First-principles data

[DFT-r2SCAN] La2NiSb (lanthanum nickel antimonide) (space group Pnma, no. 62), (010)-oriented surface, slab thickness = 6.7 Å: average nearest-neighbor distance = 2.660 Å, slab thickness between the outermost nuclei = 4.737 Å, shortest nearest-neighbor distance = 2.435 Å
[DFT-PBEsol] Mg3Sc2SiO8 (space group Cm): atomic volume = 10.9 A^3/atom
[DFT-PBEsol] Heusler AlFe2Mn, Hg_Al, 1 out of 8 (remark: not the ground state): unit-cell parameter a = 5.641 Å, mean dopant–neighbour distance over the 8 closest atoms = 2.537 Å, relative change in mean atomic volume = 2.178 %
[BEEF-vdW] CoNi intermetallic (space group P-6m2, no. 187): density of electronic states g(E) within roughly 0.2 eV on either side of the Fermi level = 1.109 states/eV per atom, average Fermi velocity = 3.012 10⁵ m/s, spin polarisation in the vicinity of the Fermi level = -73.24 %, maximum site-projected spin moment = 1.725 Bohr magnetons [experiment: CoNi (alloy, Fm-3m): ordered moment = 1.8 μB (for Co, neutron diffuse scattering)]